First-principles data

## Gd2Pd2In in P4/mbm
PBE+U results
net spin moment: 0.00 μB/atom

## Ba3ZrTi2O9 in No. 99
GGA-PBEsol results
remark: doubtful
hole conductivity effective mass (directional harmonic mean): 1.400 m₀

## rutile-type SiO2, under uniaxial strain of -3.6% in the [110] direction
GGA-PBEsol results
static ε_r: 10.1
observed: unstrained SiO2 (amorphous, silica glass): static permittivity = 3.8 (298 K)

## ScAgHf2O6 in No. 121
PET-OMat-S (machine-learned potential) results
cell volume per atom: 12.6 Å³ per atom

## Cu2Ni3SbO8 in No. 166
CHGNet 0.3.0 (machine-learned potential) results
cell volume per atom: 10.9 Å³ per atom

## KTi2TaO6 in No. 99, external pressure of 10 GPa
r²SCAN results
remark: not the ground state
electronic DOS in a window of about ±0.2 eV centered on the Fermi energy: 0.149 states/eV per atom
DOS spin polarization near E_F: 65.53 %
maximum local spin moment: 1.192 μB

## WNb2Mo3Co7 in No. 160
GGA-PBEsol results
electronic DOS in a window of about ±0.4 eV centered on the Fermi energy: 1.175 states/eV per atom
DOS spin polarization near E_F: -5.92 %
maximum local spin moment: 0.977 μB

## YbC6 in No. 194, -2.25% biaxial strain in (0001), no Poisson relaxation
PET-OMat-S (machine-learned potential) results
remark: without LO-TO splitting
highest optical phonon frequency at Γ: 1616 cm-1
observed: unstrained YbC6 (stage-1 graphite intercalation compound, P63/mmc): highest zone-centre phonon = 1515 cm⁻¹ (300 K, micro-Raman)

## Nb in Im-3m, at 12 GPa
WC results
electronic DOS in a window of about ±0.2 eV centered on the Fermi energy: 1.387 states/eV per atom
average Fermi velocity: 6.039 10⁵ m/s

## Mo4Se7Te in No. 6, +4.5% biaxial strain in (001), no Poisson relaxation
GFN1-xTB (tight binding) results
remark: doubtful: it relaxed to a cell whose proportions differ from the given one's by over 8%
hole conductivity effective mass (directional harmonic mean): 1.306 m₀
strain energy: 34.99 meV/atom
average in-plane stress (tensile positive): 5.702 GPa

## ScGaO3 in No. 161, under biaxial strain of -1% in the (0001) plane
GGA-PBEsol results
cell volume per atom: 10.6 Å³ per atom

## TaSiC2 in P3m1, +2% biaxial strain in the (0001) plane
GGA-PBEsol results
strain component in the direction normal to (0001): -1.542 %